DFT results

Q: What does DFT (r2SCAN) give for Nb6TeS (P-3, trigonal) (3 + 3 superlattice)?
A: The volume is 17 Å³ per atom.

Task: estimate the PBEsol+D3(BJ) result for BaSrSe4Te2 (P-4, tetragonal) (1 + 1 superlattice).
Answer: theoretical electronic band gap 1.0 eV

Q: What does LAK give for Ta2V2GeSi (P4mm, tetragonal) (remark: doubtful: it includes the strain energy of another functional's geometry)?
A: The formation enthalpy is -0.5 eV atom⁻¹.

Task: estimate the PET-MAD-S 1.6 (machine-learned potential) result for TiRh4Zn2Al (P4/mmm).
Answer: volume 14 Å³ per atom

Task: estimate the BEEF-vdW result for Ba2SrMgS4 (P2/m, monoclinic).
Answer: electron effective mass 0.48 m_e

Task: estimate the LMBJ result for Ac2H2ClFI2 (R3m) (1 + 1 superlattice) (remark: doubtful).
Answer: electron effective mass 2.53 m_e

Task: estimate the PET-OMat-S (machine-learned potential) result for Nb2NiPt (Pmm2, orthorhombic) (1 + 1 superlattice).
Answer: formation enthalpy -0.4 eV atom⁻¹

Task: estimate the MACE-MPA-0 (machine-learned potential) result for CuAgAl2O4 (R-3m, rhombohedral) (1 + 1 superlattice).
Answer: single-crystal elastic constant C44 34.92 GPa and ν_VRH 0.308

Task: estimate the DFT (r2SCAN) result for Pd6AlIn (R-3m, rhombohedral) (2 + 2 superlattice).
Answer: density of states N(E) averaged over approximately E_F ± 0.4 eV 0.714 states/eV per atom

Task: estimate the vdW-DF-cx result for CaIrO3 (calcium iridate) (Cmcm, orthorhombic) (remark: doubtful).
Answer: degree of spin polarisation around E_F -5.87 %

Q: What does hybrid DFT (HSE06) give for NaLiPbGeBr3Cl3 (R3) (2 + 2 superlattice)?
A: The formation enthalpy is -1.3 eV atom⁻¹.

Task: estimate the DFT (LDA) result for KInO2 (P63/mmc).
Answer: electron effective mass 0.31 m_e

Q: What does TM give for Fe3Ru (P63/mmc)?
A: The density of states N(E) averaged over approximately E_F ± 0.4 eV is 1.161 states/eV per atom.

Experiment gives TiCo2Sn (Fm-3m) a formation enthalpy of -154 kJ/mol, or -0.398 eV/atom (powder, 298 K, high-temperature direct synthesis calorimetry).
Task: estimate the PET-OMat-S (machine-learned potential) result for Heusler TiCo2Sn.
Answer: formation enthalpy -0.4 eV atom⁻¹

Task: estimate the optB88-vdW result for Rb2Pt3Se2S2 (Cmmm) (2 + 2 superlattice).
Answer: direction-averaged hole mass m_h (harmonic mean) 0.819 m_e

Task: estimate the SevenNet-l3i5 (machine-learned potential) result for Sc2HfTiRu2Co2 (P4mm) (1 + 1 superlattice).
Answer: formation enthalpy -0.6 eV atom⁻¹

Q: What does DFT (r2SCAN) give for BaCaPt4Bi2Sb2 (Pm, monoclinic) (1 + 1 superlattice)?
A: The average bond length from Ba to its 17 closest atoms is 3.661 Å and the average bond length from Ca to its 17 closest atoms is 3.601 Å.

Task: estimate the DFT (PBEsol) result for GdScCu4 (Pmna) (2 + 2 superlattice).
Answer: formation enthalpy -0.2 eV atom⁻¹

Q: What does DFT (r2SCAN) give for TaIr2 (Cmmm, orthorhombic)?
A: The lattice parameter a is 3.933 Å, the unit cell dimension b is 12.05 Å, the c-axis lattice parameter is 3.870 Å, the crystallographic density D_x is 20.47 g/cm³, the mean distance to the closest neighbouring atom is 2.726 Å and the average bond length from Ir to its 12 closest atoms is 2.779 Å.

Task: estimate the hybrid DFT (HSE06) result for CaMgTaN3 (C2, monoclinic).
Answer: average bond length from Ta to its 5 closest atoms 2.049 Å

Task: estimate the SCAN+rVV10 result for CdHgSeS (R3m, rhombohedral) (1 + 1 superlattice).
Answer: formation enthalpy -0.3 eV atom⁻¹

Task: estimate the rVV10 result for a free-standing 2D crystal of PbAt2 (two layers, parallel, At over a deeper At).
Answer: theoretical electronic band gap 1.7 eV

Q: What does DFT (PBEsol) give for Y3PTe2 (P-3m1, trigonal)?
A: The volume is 26 Å³ per atom.

Task: estimate the PBEsol+DMFT result for NbSe (niobium monoselenide) (P-6m2, hexagonal).
Answer: largest paramagnetic-state d-shell local moment at long times 0.154 Bohr magnetons, max. instantaneous d moment 1.753 Bohr magnetons and quasiparticle mass enhancement factor m*/m_b 1.142

Task: estimate the DFT (r2SCAN) result for TaAsP (Cm, monoclinic).
Answer: crystallographic density D_x 9.349 g/cm³, mean distance to the closest neighbouring atom 2.517 Å, lattice parameter a 9.127 Å, unit cell dimension b 3.354 Å, c-axis lattice parameter 7.663 Å and β (conventional cell) 119.7 °

Measurements on Eu4As2O (I4/mmm) find a = 4.792, c = 16.193 Å (X-ray diffraction).
Q: What does DFT (PBEsol) give for Eu4As2O (I4/mmm, tetragonal)?
A: The lattice parameter a is 4.653 Å, the c-axis lattice parameter is 15.64 Å, the crystallographic density D_x is 7.588 g/cm³, the mean distance to the closest neighbouring atom is 2.628 Å and the ⟨d_NN⟩ for Eu is 2.514 Å.

Task: estimate the AK13 result for Rb2AgAuC4 (P-4m2) (2 + 2 superlattice) (remark: doubtful).
Answer: direction-averaged hole mass m_h (harmonic mean) 0.933 m_e

Task: estimate the DFT (PBEsol) result for ScAlN2 (Pmc21, orthorhombic).
Answer: formation enthalpy -1.6 eV atom⁻¹

Task: estimate the PET-OMat-S+D3(BJ) (machine-learned potential) result for MgZnO2 (P3m1) (1 + 1 superlattice).
Answer: VRH shear modulus G 44.16 GPa, isotropic Young's modulus in the Voigt–Reuss–Hill (VRH) scheme 118.6 GPa, ν_VRH 0.343, isotropic aggregate V_P 6.622 km s⁻¹, isotropic aggregate V_S 3.240 km s⁻¹ and Θ_D (elastic) 473.2 K

Task: estimate the OFR2 result for Hf4AgHgN2 (P-3m1) (2 + 2 superlattice).
Answer: volume 16 Å³ per atom

Task: estimate the PBEsol+DMFT result for Sr2MnZnO2Se2 (P3m1, trigonal).
Answer: largest paramagnetic-state d-shell local moment at long times 4.785 Bohr magnetons and max. instantaneous d moment 4.808 Bohr magnetons

Task: estimate the MACE-MPA-0 (machine-learned potential) result for Mn2NiPdAl4 (Pmmm) (1 + 1 superlattice).
Answer: VRH shear modulus G 49.83 GPa, isotropic Young's modulus in the Voigt–Reuss–Hill (VRH) scheme 129.6 GPa, ν_VRH 0.300, isotropic aggregate V_P 5.378 km s⁻¹, isotropic aggregate V_S 2.875 km s⁻¹ and Θ_D (elastic) 404.7 K